LiPbSi in P63/mmc
functional: MACE-MPA-0 (machine-learned potential)
remark: without LO-TO splitting
ω_max(Γ): 264 1/cm

ZrSiO4 in R-3m
functional: MACE-MPA-0 (machine-learned potential)
volume: 23 A^3/atom
experiment: ZrSiO4 (I41/amd): volume = 10.94 Å³/atom (diffraction)

PbZrO3 in Amm2, -2.4% uniaxial strain along [100]
functional: PBE
volume: 15 A^3/atom
experiment: unstrained PbZrO3 (Amm2): volume = 14.36 Å³/atom (diffraction)

Ba3SrNb2O9 in P63/mmc, -0.75% uniaxial strain along [1-100]
functional: PBEsol
volume: 16 A^3/atom
experiment: unstrained Ba3SrNb2O9 (P63/mmc): volume = 16.33 Å³/atom (diffraction)

In5BN6 in P31m
functional: PET-OMat-S (machine-learned potential)
c44: 61.14 GPa
VRH Poisson's ratio: 0.302
vL (polycrystal): 5.766 km s⁻¹
S-wave velocity of the polycrystalline material: 3.068 km s⁻¹
elastic-constant Debye temperature TD: 425.1 K

germanium(IV) nitride (Ge3N4) in I-43d
functional: PBEsol
energy relative to the P63/m phase: 44.84 meV/atom

InAu3O2 in Pmma, +1.5% [001] uniaxial strain
functional: SCAN
average DOS within approximately ±0.4 eV of the Fermi level: 0.170 states/eV per atom

AgHgAsTe3 in Cc
functional: SevenNet-l3i5 (machine-learned potential)
compression modulus: 17 GPa

ScBN2 in Cm, +2.4% isotropic strain within the (100) plane
functional: PBEsol
distance from nitrogen to the furthest atom in its first coordination sphere: 2.371 Å
out-of-plane strain normal to (100): -1.391 %

BiVS4 in P-6m2
functional: PBE+D3(BJ)
net spin moment: 0.1 Bohr magnetons per atom

In2Al2P3As in R3m, -1.2% isotropic strain within the (0001) plane
functional: GFN1-xTB (tight binding)
energy relative to the unstrained structure: 2.761 meV/atom
mean in-plane stress σ∥ (positive = tensile): -1.565 GPa

Sr2HfZrN4 in C2/m, +1.5% [100] uniaxial strain
functional: PBEsol
remark: doubtful: the gap is so narrow that the bands may be crossed or inverted
calculated lowest direct bandgap: 0.582 eV

Ge2Zn2SeTe3 in P4/mmm, keeping the Ge2Sn2SeTe3 lattice
functional: PBE
remark: doubtful
average DOS within approximately ±0.2 eV of the Fermi level: 0.334 states/eV per atom

SnGe in F-43m
functional: LDA
E_f: 0.0 eV atom⁻¹

MgHg2S3 in Pmn21
functional: PET-OMAD-S (machine-learned potential)
volume: 24 A^3/atom

CaZn2P2 in P-3m1
functional: PBEsol
calculated lowest direct bandgap: 1.015 eV

H-phase Ti2AlC
functional: PBEsol
calculated bandgap: 0.0 eV
experiment: band gap = 0 eV (MAX phase, a metal, no gap)

barium zirconium sulfide (BaZrS3) in P63/mmc
functional: r2SCAN
calculated bandgap: 0.3 eV
experiment: BaZrS3 (Pnma): band gap = 1.92 eV (single crystal, 295 K, band-to-band photoluminescence)

As4O3S3 in C2
functional: PBE+D3(BJ)
calculated lowest direct bandgap: 2.326 eV

BiTaSe4 in I41/a
functional: PBE
volume: 28 A^3/atom

hexagonal-diamond germanium in P63/mmc
functional: GFN1-xTB (tight binding)
volume: 24 A^3/atom
experiment: Ge (Fd-3m): volume = 22.63 Å³/atom (298 K, diffraction)

Mn2SbPb in P-6m2, +2% isotropic strain within the (0001) plane
functional: PBE
out-of-plane strain normal to (0001): -1.416 %

AlB4N4P in R3m
functional: PBE
average DOS within approximately ±0.2 eV of the Fermi level: 0.047 states/eV per atom

SrCu2N2 in P2/m, +0.75% biaxial strain in the (010) plane
functional: SevenNet-0 (machine-learned potential)
energy relative to the unstrained structure: 0.817 meV/atom
mean in-plane stress σ∥ (positive = tensile): 1.221 GPa